First-principles data

| compound | space group | system | method | remark | result | experimental value |
|---|---|---|---|---|---|---|
| cubic SrTiO₃ | Pm-3m | biaxial ε∥ = -1%, (001) plane | GGA-PBE | - | lowest optical phonon at the zone centre (negative if imaginary) -160.2 cm⁻¹; mean electronic relative permittivity 6.306 | unstrained SrTiO3 (cubic perovskite, Pm-3m): electronic permittivity 5.1 (single crystal, ellipsometry) |
| GaVC₂ | P3m1 | +1.5% [0001] uniaxial strain | SevenNet-l3i5 (machine-learned potential) | - | energy relative to the unstrained cell 0.616 meV/atom; uniaxial stress, positive in tension 1.126 GPa | - |
| beta-Ge₃N₄ | P6₃/m | P63 before optimization | HSE06@PBE | - | calculated band gap 3.60 eV | - |
| Chevrel-phase NaMo₆Se₈ | - | at p = 4 GPa | PET-OMat-S (machine-learned potential) | - | volume 19.7 Å³ per atom | NaMo6Se8 (R-3) at ambient pressure: volume 20.66 Å³/atom (300 K, diffraction) |
| 2H-CuInO₂ | - | biaxial ε∥ = -0.8%, (11-20) plane | GGA-PBEsol | - | energy relative to the unstrained cell 1.628 meV/atom; mean in-plane stress, positive in tension -2.189 GPa | - |
| Bi₂AlFeO₆ | Amm2 | - | GGA-PBE | doubtful | mean electron effective mass 2.91 electron masses | - |
| GeBi3SbTe7 | P3m1 | at 1 GPa | GGA-PBE | doubtful: the gap is so narrow that the bands may be inverted | hole mass (harmonic mean over directions) 0.052 m_e | - |
| Hg₄S₂SeTe | P3m1 | biaxial ε∥ = -3%, (11-20) plane | GGA-PBE | - | energy relative to the unstrained cell 9.541 meV/atom; mean in-plane stress, positive in tension -1.601 GPa | - |
| InGe2TaTe8 | Cm | -0.75% uniaxial strain along [010] | PBE+D3(BJ) | - | longest distance from In to its first shell of neighbours 2.989 Å; mean transverse strain 0.197 % | - |
| GeBi₂S₂Te₂ | - | 2D sheet | GGA-PBE | doubtful | ionization potential 5.64 eV | - |
| ZrVF₆ | Fm-3m | - | PW91 | - | net magnetic moment 0.38 μB per atom | - |
| RuVCN | P3m1 | on the lattice of RuMoCN | GGA-PBEsol | - | density of states within about 0.2 eV of the Fermi level 0.631 states/eV per atom | - |
| Ta₅Al₂C₃ | R-3m | - | PET-OMat-S (machine-learned potential) | - | volume 13.9 Å³ per atom | - |
| InGa2AlSb4 | Pmm2 | -1.5% uniaxial strain along [100] | r2SCAN meta-GGA | - | volume 30.3 Å³ per atom | - |
| TaSbO₅ | I4mm | - | CHGNet 0.3.0 (machine-learned potential) | - | bulk modulus 115 GPa | - |
| YLiS₂O₈ | Amm2 | at p = 15 GPa | r2SCAN meta-GGA | - | calculated band gap 6.06 eV | - |
| RuNiCo₃ | I4mm | - | GGA-PBE | - | formation energy 0.20 eV per atom | - |
| Pb2SSe | P4/mmm | +3% uniaxial strain along [001] | GGA-PBEsol | - | energy relative to the unstrained cell 9.061 meV/atom; uniaxial stress, positive in tension 3.463 GPa | - |
| CsRbCa₂I₆ | P4/mmm | lattice parameters set to CsRbPb₂I₆ values | HSE06@PBE | - | calculated band gap 4.43 eV | - |
| Y2NBr3 | Ibam | - | r2SCAN meta-GGA | - | longest distance from Y to its first shell of neighbours 2.257 Å | - |
| Ga₃SbN₄ | P3m1 | - | GFN1-xTB (tight binding) | - | lowest optical phonon at the zone centre (negative if imaginary) -80.49 cm⁻¹ | - |
| ReMoSe₃S | - | 2D sheet | GGA-PBEsol | doubtful | work function 4.41 eV | - |
| Co₃NiSi₈ | R-3m | - | GGA-PBE | - | volume 12.9 Å³ per atom | - |
| Zr₃TiO₆S₂ | Pm | - | r2SCAN meta-GGA | - | volume 14.4 Å³ per atom | - |
| ordered AlAs₀.₅Sb₀.₅ | R3m | biaxial ε∥ = +1%, (0001) plane | PET-OMat-S+D3(BJ) (machine-learned potential) | - | energy relative to the unstrained cell 2.074 meV/atom; mean in-plane stress, positive in tension 1.274 GPa | - |
| HfNbPtSe6 | P3m1 | - | PBE+D3(BJ) | - | density 7.895 g/cm³; mean distance to the nearest neighbour 2.594 Å; lattice constant a 3.633 Å; lattice constant c 17.30 Å; mean distance from the Nb site to its 6 nearest neighbours 2.634 Å | - |
| GaAl₅PAs₅ | P3m1 | - | GGA-PBE | - | volume 18.4 Å³ per atom | - |
| In2BP2As | P3m1 | - | PBEsol+D3(BJ) | - | volume 20.7 Å³ per atom | - |
| AgInAsCl | I212121 | - | PET-OMat-S (machine-learned potential) | - | lowest optical phonon at the zone centre (negative if imaginary) 18.34 cm⁻¹ | - |
| YAuOSe | R3m | - | MS2 | - | density of states within about 0.2 eV of the Fermi level 0.202 states/eV per atom; mean Fermi velocity 2.477 10⁵ m/s | - |
| Ga₄Te₂SeS | P3m1 | - | PBE+D3(BJ) | - | hole mass (harmonic mean over directions) 0.218 m_e | - |
| Hg2Zn6S7Se | P3m1 | -1% biaxial strain in the (11-20) plane | Stillinger-Weber (force field) | - | volume 21.3 Å³ per atom | - |